Computed values

PET-MAD-S 1.6 (machine-learned potential) predicts that TaSi4CGe4 [Cm] has a ΔHf of 0.31 eV atom⁻¹.
PBEsol predicts that ordered CdS0.1Se0.9 [Cm] has a lattice constant a of 35.03 angstrom, a lattice parameter b of 4.287 angstrom, a unit-cell parameter c of 7.412 angstrom, a ρ_calc of 5.584 g/cm3, an average nearest-neighbor distance of 2.609 angstrom and a lattice angle β of the conventional cell of 94.15 degrees.
MACE-MPA-0 (machine-learned potential) gives KLaTi2O6 [Amm2] (strained +2.25% in shear between [100] and [001]) a strain energy Es of 1.780 meV per atom and a τ of 2.075 GPa.
PET-MAD-S 1.6 (machine-learned potential) predicts that Mg3SeTe2 [P3m1] has a shear modulus (VRH average) of 14.69 GPa, an E_Hill of 39.13 GPa, a second-order elastic constant C11 of 62.34 GPa, a second-order elastic constant C12 of 28.14 GPa, a second-order elastic constant C13 of 24.89 GPa and a second-order elastic constant C33 of 68.01 GPa.
SevenNet-l3i5 (machine-learned potential) predicts that In2Ga2Al3P7 [I-4m2] has a min. optical phonon freq. at Γ (imag. as negative) of 53.71 cm⁻¹.
PBE predicts that K2AgBi [Cmcm] (+1.5% uniaxial strain along [100]) has a mh* (harmonic average over directions) of 1.290 m₀, a strain energy Es of 0.725 meV per atom and a tension-positive uniaxial stress of 0.426 GPa.
PBE0 gives cubic SrTiO3 [Pm-3m] (-1.6% biaxial strain in the (001) plane) a theoretical direct band gap of 4.436 eV. In experiments on unstrained SrTiO3 (Pm-3m), the smallest direct gap is 3.85 eV (spectroscopic ellipsometry at room temperature).
PBE predicts that Hf2Au [I4/mmm] (under biaxial strain of +3% in the (001) plane) (remark: without LO-TO splitting) has a highest phonon wavenumber at q = 0 (without LO–TO splitting) of 158 cm⁻¹.
PBE gives Zn4S3Se [P3m1] a lattice constant a of 3.899 angstrom, a unit-cell parameter c of 12.77 angstrom, a ρ_calc of 4.312 g/cm3 and an average nearest-neighbor distance of 2.371 angstrom.
PBEsol gives ScGa2AlO6 [R3] (at the lattice parameters of ScIn2AlO6) a theoretical direct band gap of 2.252 eV.
LDA predicts that TaTi3Si4 [Pm] has a density of states N(E) averaged over approximately EF ± 0.2 eV of 0.453 states/eV per atom.
PET-OMAD-S (machine-learned potential) predicts that CsRbClI [R3m] has an incompressibility of 12 GPa.
PET-MAD-S 1.6+D3(BJ) (machine-learned potential) gives Zn5Hg2SeTe6 [Imm2] a shear modulus (VRH average) of 20.58 GPa, an E_Hill of 53.98 GPa, a Poisson's ratio (Hill) of 0.312, a speed of sound (longitudinal, polycrystalline) of 3.409 km s⁻¹, a vt (polycrystal) of 1.783 km s⁻¹ and a Debye temperature ΘD from the average sound velocity of 193.7 K.
PBEsol predicts that ScSr2NbO6 [P4/mmm] has an incompressibility of 162 GPa.
PBEsol gives ordered MgSe0.8Te0.2 [I-4m2] an atomic volume of 27.5 Å³/atom.
PBE gives ZrNbSi2 [Pmc21] a density of states N(E) averaged over approximately EF ± 0.2 eV of 0.480 states/eV per atom.
PBE+U predicts that Gd2Tl15Ge2 [R-3m] has a max. atomic spin moment ms of 7.040 μ_B.
PBE+D3(BJ) gives Hg2PCl [R3m] a ΔHf of -0.11 eV atom⁻¹.
r2SCAN predicts that Ba2SrHf3O9 [P4/mmm] has an atomic volume of 14.4 Å³/atom.
GFN1-xTB (tight binding) predicts that 4H-SiC (under biaxial strain of +1.5% in the (0001) plane) has a mh* (harmonic average over directions) of 0.781 m₀, a strain energy Es of 7.588 meV per atom and an average in-plane stress (σxx + σyy)/2 (tensile > 0) of 7.005 GPa. When unstrained SiC (4H, P63mc) is measured, the hole mass is 1 m_e (300 K).
HSE06@PBE predicts that In2GaAlS5O [Cm] (ε_[010] = -1.2%, uniaxial) has a theoretical direct band gap of 1.431 eV.
PBEsol gives YVAs2 [P4/mmm] (+3% (001) biaxial strain, out-of-plane dimension fixed) a magnetization M of 0.00 μ_B/atom.
SevenNet-l3i5+D3(BJ) (machine-learned potential) gives ordered Ta1.5Nb1.5Br8 [Cm] (under biaxial strain of +0.5% in the (001) plane) a strain energy Es of 0.490 meV per atom and an average in-plane stress (σxx + σyy)/2 (tensile > 0) of 0.606 GPa.
PET-MAD-S 1.6 (machine-learned potential) gives Rb2PbO3 [Cmc2_1] (under biaxial strain of -2% in the (001) plane) a strain energy Es of 4.899 meV per atom and an average in-plane stress (σxx + σyy)/2 (tensile > 0) of -1.996 GPa.
r2SCAN predicts that CuAl3 [P4/mmm] has an atomic volume of 14.6 Å³/atom.
LDA gives vacancy-ordered double perovskite Rb2SnBr6 (under biaxial strain of +1.5% in the (110) plane) an atomic volume of 30.5 Å³/atom.
GFN1-xTB (tight binding) predicts that ordered MoS0.5Se1.5 [P3m1] (under biaxial strain of +2% in the (0001) plane) (remark: doubtful: it relaxed to a cell whose proportions differ from the given one's by over 8%) has a mh* (harmonic average over directions) of 1.267 m₀, a strain energy Es of 7.429 meV per atom and an average in-plane stress (σxx + σyy)/2 (tensile > 0) of 2.986 GPa.
PBEsol gives ZrCr2N3 [P-3m1] (at the lattice parameters of ZrTi2N3) (remark: doubtful) a density of states N(E) averaged over approximately EF ± 0.2 eV of 0.264 states/eV per atom and a spin polarisation in the vicinity of the Fermi level of 0.93 %.
rVV10 gives ordered W0.5Mo0.5O3 [Pm] (ε_[010] = -1.2%, uniaxial) an atomic volume of 12.9 Å³/atom.
GFN1-xTB (tight binding) predicts that ZrSe2 [P-3m1] (ε_[11-20] = -3%, uniaxial) (remark: doubtful: it relaxed to a cell whose proportions differ from the given one's by over 8%) has a theoretical bandgap energy of 0.02 eV. Measurements on unstrained ZrSe2 (1T, P-3m1) find a band gap of 1.1 eV.
vdW-DF2 predicts that CdZrO3 [R3c] has a ΔHf of -2.77 eV atom⁻¹.
LDA gives rock-salt TiN a density of states N(E) averaged over approximately EF ± 0.2 eV of 0.422 states/eV per atom and a ⟨vF⟩ of 7.061 10⁵ m/s.